Calculated properties

fluorite calcium fluoride
functional: revPBE
bulk modulus: 68 GPa
experiment: bulk modulus = 84.1 GPa (fluorite, 298 K, adiabatic, from single-crystal elastic constants, pulse ultrasonic)

MnSiO3 (P21/c)
functional: r2SCAN+D4, Reuss's bound, as under hydrostatic pressure
bulk modulus: 69 GPa
experiment: bulk modulus = 102 GPa (clinopyroxene P21/c)

otavite (CdCO3) (R-3c)
functional: r2SCAN+D3, Reuss's bound, as under hydrostatic pressure
bulk modulus: 103 GPa
experiment: bulk modulus = 97 GPa (calcite structure, powder, 300 K, high-pressure energy-dispersive XRD)

modified-fluorite ruthenium dioxide
functional: HSEsol
bulk modulus: 322 GPa
experiment: bulk modulus = 399 GPa (cubic Pa-3)